Computed values

formula	symmetry	case	lab value	method	result
Cs2NbO2N	Pnma	-	-	r2SCAN+rVV10	enthalpy of formation -1.97 eV atom⁻¹
Ti$_{2}$NbIn	P4/mmm	-	-	r²SCAN	ρ 6.87 g/cm^3; density of states at the Fermi level 0.925 per eV per atom
CsCaI3	Cmcm	-	-	r2SCAN+rVV10	electron DOS mass 0.76 m_0; m*$_{e}$ along the lightest axis 0.36 m_0; heaviest principal electron mass 1.67 m_0; vertical energy gap from the conduction band edge to the next band up 0.31 eV; m*$_{DOS}$,h 1.59 m_0; hole effective mass in the lightest direction 0.78 m_0
SrI$_{2}$	Pnma	-	-	r2SCAN+rVV10	min. optical phonon freq. 32 1/cm; highest phonon frequency 154 1/cm
Hf$_{2}$SnC MAX phase	-	-	-	GGA-PBEsol	enthalpy of formation -0.84 eV atom⁻¹
LiAgBr$_{2}$	I-42d	-	-	r2SCAN+rVV10	ρ 4.26 g/cm^3; cohesive energy E$_{c}$ 2.98 eV atom⁻¹
Zr2Be3Si	P-6m2	-	-	GGA-PBEsol	ρ(300 K) 23.4 uOhm cm
SrNbO$_{2}$N	I4cm	-	-	the Bethe-Salpeter equation (on r2SCAN's bands)	BSE binding energy of the lowest singlet exciton 0.200 eV
RbCu3S2	C2/m	-	-	r2SCAN+rVV10	net spin moment 0.00 μB per atom
Cs2NaRhF6	Fm-3m	-	-	r2SCAN+rVV10	ρ 5.19 g/cm^3; energy relative to competing phases -66 meV per atom; cohesive energy E$_{c}$ 4.08 eV atom⁻¹
CuAu$_{5}$	P-62m	-	-	isotropic Eliashberg theory in PBEsol	T$_{c}$ (isotropic Migdal–Eliashberg) 0.0 K
Hg2GeSe4	I-4	-	-	r²SCAN	net spin moment 0.00 μB per atom
MgPdAs	F-43m	wavelength: 633, thickness: 10	-	GGA-PBEsol	smallest principal plasma frequency ħω_p 5.86 eV; reflectance at 633 nm 42 %; localized surface plasmon resonance quality factor −ε$_{1}$/ε$_{2}$ at 633 nm 0.40; L* 58; CIELAB red–green component 20; b* (yellowness/blueness) -8
Ca$_{3}$Dy$_{3}$(BO$_{3}$)$_{5}$	P6$_{3}$mc	-	-	GGA-PBEsol	volume per atom 10.7 A^3/atom
Mg$_{2}$Rh$_{5}$SiB$_{2}$	P4/mbm	-	-	GGA-PBEsol	direction-averaged CLTE (PBEsol, full QHA, T = 300 K) 9.3 ppm/°C; degree of compensation of positive thermal expansion by NTE modes at T = 300 K, calculated with PBEsol 0.0 %
SrHfSeS$_{2}$	Pnma	-	-	r2SCAN+rVV10	electron band mass 0.50 m_0
Li$_{5}$Pt$_{2}$	Cmmm	-	-	r2SCAN+rVV10	volume per atom 13.9 A^3/atom
MgIn2Te4	I-4	-	-	rev-vdW-DF2	volume per atom 35.5 A^3/atom
NaBeP	P4/nmm	-	-	r2SCAN, of the electrons alone	n 2.580; Δn 0.289
Ca2AcHF6	Imm2	-	-	GGA-PBEsol	net spin moment 0.00 μB per atom
YbInGa	P6$_{3}$mc	-	-	r²SCAN	ρ(300 K) 20.1 uOhm cm
Tl3NbO4	I-43m	-	-	r²SCAN	volume per atom 20.1 A^3/atom
Na2ZnGeS4	I-4	-	-	r2SCAN, of the electrons alone, at long wavelengths	n 2.079; Δn 0.001
ScAlCO	R-3m	-	-	optB86b-vdW	ρ 3.57 g/cm^3
ThBe$_{2}$B$_{6}$	Immm	-	-	r²SCAN	enthalpy of formation -0.22 eV atom⁻¹
SrCaGe	Pnma	-	-	r2SCAN+rVV10	electron DOS mass 0.40 m_0; m*$_{e}$ along the lightest axis 0.13 m_0; heaviest principal electron mass 0.82 m_0; vertical energy gap from the conduction band edge to the next band up 0.79 eV; m*$_{DOS}$,h 1.81 m_0; hole effective mass in the lightest direction 0.37 m_0
CoAs	Pnma	-	bulk modulus 123 GPa (MnP-type orthorhombic, high-pressure diffraction)	a learned potential, Reuss's bound at 300 K, on a structure that the potential relaxed and DFT didn't	MLIP-predicted bulk modulus (Reuss average) at 300 K 147.2 GPa
NaCuS	Cmcm	-	-	r2SCAN+rVV10	volume per atom 21.1 A^3/atom
RbZn2Sb2	I4/mmm	-	-	phonons alone in PBEsol, at 300 K	electron MFP at 300 K 7.4 nm
BI$_{3}$	P6$_{3}$/m	-	-	DD-r2SCANH with spin-orbit coupling	calculated bandgap 4.43 eV
PdH	P63mc	-	PdH (Fm-3m): volume 8.12 Å³/atom (diffraction)	r²SCAN	volume per atom 9.3 A^3/atom
Mo2SbS2	P21/m	-	-	r²SCAN	smallest principal plasma frequency 1.28 eV; intraband plasma frequency maximised over crystal directions 4.02 eV; Fermi velocity (RMS average) 3.73 10⁵ m/s; ρλ product 28.1 10⁻¹⁶ Ω m²; minimum ρλ over the transport axes 13.4 10⁻¹⁶ Ω m²; highest ρλ among the transport axes 88.7 10⁻¹⁶ Ω m²